With PBE, we obtain for GaAl4PAs4 (R3m) (+1% biaxial strain in the (0001) plane) a strain perpendicular to the (0001) plane of -0.468 %.

Calculations on CrZr3N4 (R-3m) with PBE (remark: doubtful) yield a magnetization M of 0.25 μB/atom.

Calculations on TaWNb2P4 (Amm2) with revTPSS (remark: doubtful: it includes the strain energy of another functional's geometry) yield an E_form of -0.89 eV atom⁻¹.

With mBJ, we obtain for KBaI3 (Pnma) a theoretical direct gap Eg,dir of 5.172 eV.

With PET-OMat-S (machine-learned potential), we obtain for CaCuV4O12 (P-1) (+0.75% biaxial strain in the (001) plane) a total energy per atom referenced to zero strain of 0.361 meV atom⁻¹ and a ⟨σ∥⟩ (tension positive) of 0.590 GPa.

Calculations on TiMo (C2/m) (+2.25% uniaxial strain along [001]) with BLYP yield a theoretical band gap of 0.00 eV.

Experimentally, AuSb2 (Pa-3) has a formation enthalpy of -19.5 kJ/mol, or -0.0674 eV/atom (298 K). Calculations on AuSb2 (Fm-3m) with SevenNet-0 (machine-learned potential) yield an E_form of 0.01 eV atom⁻¹.

With MACE-MPA-0 (machine-learned potential), we obtain for LiSbS2 (I41/amd) a volume per atom of 20.4 Å3/atom.

With PBE, we obtain for LiHSbNbO6 (R3) a density of 5.354 g/cc, a mean nearest-neighbour distance of 1.760 Å, a lattice constant a of 4.901 Å, a c of 14.25 Å and an average of the 3 shortest interatomic distances from the H site of 1.558 Å.

With PBE+D3(BJ), we obtain for TiPtSSe3 (P3m1) (remark: doubtful) a density of states within about 0.2 eV of the Fermi energy of 0.309 states/eV per atom.

With AM05, we obtain for BaCaTi2O6 (Imm2) (-2% uniaxial strain along [100]) a theoretical band gap of 2.35 eV.

With PET-OMat-S (machine-learned potential), we obtain for CuH2N (I-4) (at 2 GPa) a volume per atom of 10.2 Å3/atom.

Calculations on Co3S4 (Fd-3m) with PBE yield a density of states within about 0.4 eV of the Fermi energy of 0.664 states/eV per atom.

As measured, CoFe (Pm-3m) has an ordered moment of 2.9 μB (for Fe, ordered alloy, neutron diffraction and magnetometer). Calculations on CoFe (R-3m) with PBEsol yield a density of states within about 0.2 eV of the Fermi energy of 1.264 states/eV per atom, an average Fermi velocity of 2.720 10⁵ m/s, a spin polarization ratio near the Fermi energy of -35.66 % and a largest local magnetic moment (spin contribution) of 2.376 Bohr magnetons.

With PBE, we obtain for ordered Sn0.375Ge0.0625Si0.5625 (R3m) (-0.5% uniaxial strain along [11-20]) a theoretical band gap of 0.00 eV.

Calculations on Ba2ZrSnO6 (Fm-3m) with LDA (remark: doubtful: it includes the strain energy of another functional's geometry) yield an E_form of -3.21 eV atom⁻¹.

Calculations on InGa5N6 (Cm) (+2% biaxial strain in the (001) plane) with GFN1-xTB (tight binding) yield a volume per atom of 13.9 Å3/atom.

Experiment gives YFeO3 (Pnma) a volume of 11.19 Å³/atom (diffraction). Calculations on YFeO3 (Pm-3m) with r2SCAN (remark: doubtful) yield a volume per atom of 10.9 Å3/atom.

Calculations on TlAlPAs (R3m) with LDA yield a volume per atom of 24.4 Å3/atom.

With LDA, we obtain for Ag2CoBi (Fm-3m) (on the lattice of Ag2CoSn) a largest local magnetic moment (spin contribution) of 0.532 Bohr magnetons.

Calculations on a sheet of AgInI2 with LDA (remark: doubtful) yield a harmonic average of the effective mass of holes over crystal directions of 0.511 mₑ.

Calculations on GaBAsSb (R3m) with PBE yield a bulk modulus B of 74 GPa.

Calculations on Mn2GeMoO7 (Cm) (-1% biaxial strain in the (001) plane) with PBEsol yield a magnetization M of 0.91 μB/atom.

With rev-vdW-DF2, we obtain for CoCuTe3 (C2/m) a lattice constant a of 6.708 Å, a cell parameter along the b axis of 3.878 Å, a c of 17.08 Å, a density of 7.621 g/cc, a mean nearest-neighbour distance of 2.581 Å and a β (conventional cell) of 97.62 degrees.